| Formula | Space group | Case | measured | Functional | Remark | Result |
|---|---|---|---|---|---|---|
| inverse perovskite Ba$_3$GeO (1 0 0) | Pnma, #62 | film 7.5 angstroms in thickness | Ba3GeO (Pnma): optical gap 0.58 eV (at an unstated temperature, by diffuse reflectance, on a polycrystal) | SOGGA | doubtful: the gap is so narrow that the bands may be crossed or inverted | computed lowest direct band-gap energy E$_{dir}$ 0.169 eV |
| PtPd3Au2 | P4/mmm | - | - | EAM (force field) | - | Hill-averaged shear modulus G$_H$ 44.28 GPa; E$_{VRH}$ 123.5 GPa; elastic stiffness constant C$_{11}$ 284.6 GPa; elastic stiffness constant C$_{12}$ 141.9 GPa; elastic stiffness constant C$_{13}$ 173.5 GPa; elastic stiffness constant C$_{33}$ 217.3 GPa |
| BiIn$_2$Sr | - | slab model of the (100) surface, approximately 10 Å thick, indexed in the ordered unit cell, with Tl on the outermost In sites | - | HISS+SOC | - | computed band gap E$_g$ 0.0 eV |
| tetragonal Co$_2$FePt | P4/mmm, #123 | neutral cobalt-on-platinum antisite, 32 atoms/cell | - | BEEF-vdW | - | density of states within about 0.4 eV of the Fermi energy 0.997 states/eV per atom; spin polarization near E$_F$ -61.33 %; total magnetization of the cell 53.9 Bohr magnetons; maximum local spin moment 2.856 Bohr magnetons |
| tetragonal Pt$_5$Ru$_3$ | P4/mmm, #123 | - | - | PBEsol | - | density of states within about 0.2 eV of the Fermi energy 1.288 states/eV per atom; Hill-averaged shear modulus G$_H$ 139.4 GPa; E$_{VRH}$ 363.3 GPa; elastic stiffness constant C$_{11}$ 509.4 GPa; elastic stiffness constant C$_{12}$ 190.7 GPa; elastic stiffness constant C$_{13}$ 232.3 GPa |
| AgAu3Sb | C2/c | - | - | HSE06 | - | enthalpy of formation 0.0 eV atom⁻¹ |
| orthorhombic AgW$_7$ (0 1 0) | Cmmm, #65 | film 8.9 angstroms in thickness | - | MACE-MPA-0 (machine-learned potential) | - | E$_{surf}$ 2.7 J m-2 |
| tetragonal CHf$_2$N$_2$Nb | I4mm, #107 | - | - | MACE-MPA-0 (machine-learned potential) | - | enthalpy of formation -1.3 eV atom⁻¹ |
| HfZr2N | Immm | (010) surface, 4.4 Å film | - | r2SCAN+SOC | - | E$_{surf}$ 1.7 J m-2 |
| C14 Ir$_2$Mg | - | neutral magnesium-on-iridium antisite (6-fold site), 36 atoms/cell | - | PBEsol | - | density of states within about 0.4 eV of the Fermi energy 0.711 states/eV per atom |
| LiCrSe2 | R-3m | (11-20) surface, 7.3 Å film | - | PBEsol | - | vacuum work function 4.6 eV |
| Nb4N5 | I4/m | - | volume 11.28 Å³/atom (diffraction) | PET-MAD-S 1.6 (machine-learned potential) | - | volume 11 Å³/atom |
| tetragonal Al$_5$Co$_2$Ni$_2$Pt | P4/mmm, #123 | - | - | MACE-MPA-0 (machine-learned potential) | - | volume 12 Å³/atom |
| tetragonal AgHfZr (1 1 0) | P4/mmm, #123 | film 9.0 angstroms in thickness | - | HSE06 | - | vacuum work function 3.8 eV |
| Ca4Al3Si | Pmm2 | As substituting for Si, 1 in 4 | - | PBEsol | - | ΔE$_{sub}$ -1.2 eV |
| orthorhombic MnRh$_3$Sc$_2$ | Cmmm, #65 | - | - | r2SCAN | - | density of states within about 0.2 eV of the Fermi energy 0.294 states/eV per atom; spin polarization near E$_F$ 18.51 %; maximum local spin moment 4.120 Bohr magnetons |
| BaSrIn | - | (110) film, about 14 Å thick, with La for the outermost Ba | - | PBEsol | - | computed band gap E$_g$ 0.0 eV |
| hexagonal As$_4$MgRu$_6$ | P$\bar{6}$m2, #187 | substitutional platinum impurity at the ruthenium site (4-fold site), 1 out of 18 | - | HSE06 | - | density of states within about 0.4 eV of the Fermi energy 0.349 states/eV per atom |
| tetragonal AgCoTi$_4$ (1 1 0) | P4/mmm, #123 | film 8.3 angstroms in thickness | - | r2SCAN+rVV10 | - | density of states within about 0.2 eV of the Fermi energy 0.865 states/eV per atom; spin polarization near E$_F$ -4.73 %; maximum local spin moment 1.270 Bohr magnetons |
| SrMg2H6 | P-31m | Ca substituting for Mg, 1 in 6 | - | HSE06 | - | computed width of the largest electronic gap close to E$_F$ 3.984 eV; computed gap between the highest occupied and lowest unoccupied levels 3.984 eV |
| cubic ordered Hf$_{0.25}$Zr$_{0.75}$P | Pm$\bar{3}$m, #221 | neutral phosphorus-on-hafnium antisite, 32 atoms/cell | - | PBEsol | - | density of states within about 0.4 eV of the Fermi energy 0.447 states/eV per atom |
| Y3LuNi16Cd4 | P-43m | - | - | BEEF-vdW | - | density of states within about 0.4 eV of the Fermi energy 0.933 states/eV per atom; E$_{mix}$ (ref. YNi$_4$Cd and LuNi$_4$Cd, both F$\bar{4}$3m) 0.206 meV per atom |
| tetragonal BaAl$_2$S$_4$ (barium thioaluminate) | I422, #97 | (1 0 0) face, film 11.5 angstroms in thickness | bulk BaAl2S4 (cubic, Pa-3): band gap 4.1 eV | HSE06 | - | computed lowest direct band-gap energy E$_{dir}$ 4.418 eV |
| orthorhombic ordered Mo$_{0.5}$W$_{0.5}$GeSi | Amm2, #38 | - | - | PET-OMAD-S (machine-learned potential) | - | volume 14 Å³/atom |
| orthorhombic Ag$_6$Au$_5$Cu | Immm, #71 | - | - | vdW-DF2 | - | density of states within about 0.4 eV of the Fermi energy 0.267 states/eV per atom |
| monoclinic KO$_3$Tc (0 0 1) | P2$_1$/m, #11 | film 19.6 angstroms in thickness | - | BEEF-vdW | - | ionization potential (IP) 3.9 eV |
| B2 NiAl | Pm-3m | - | - | MS1 | - | density of states within about 0.4 eV of the Fermi energy 0.439 states/eV per atom |
| hexagonal IrPd$_5$ (11$\bar{2}$0) | P$\bar{6}$m2, #187 | film 8.2 angstroms in thickness | - | HSE06 | - | computed band gap E$_g$ 0.0 eV |
| rhombohedral In$_3$Se$_4$ | R$\bar{3}$m, #166 | 2D slab, 2-layer slab | In3Se4 (phase not stated): optical gap 0.55 eV (approximate, self-doped n-type) | r2SCAN+D3(BJ)-ATM+SOC | - | computed band gap E$_g$ 0.0 eV |
| monoclinic Ag$_2$S$_2$Se$_2$SnSr | C2, #5 | - | - | M06-2X | - | computed band gap E$_g$ 3.6 eV |
| Hf3Zr2TaN6 | P3m1 | P substituting for N (site 1 of 6), 16.7% P | - | HSE06 | - | density of states within about 0.4 eV of the Fermi energy 0.234 states/eV per atom |
| orthorhombic Mg$_2$SiZn (0 1 0) | Amm2, #38 | film 7.8 angstroms in thickness | - | PBEsol | - | E$_{surf}$ 1.0 J m-2 |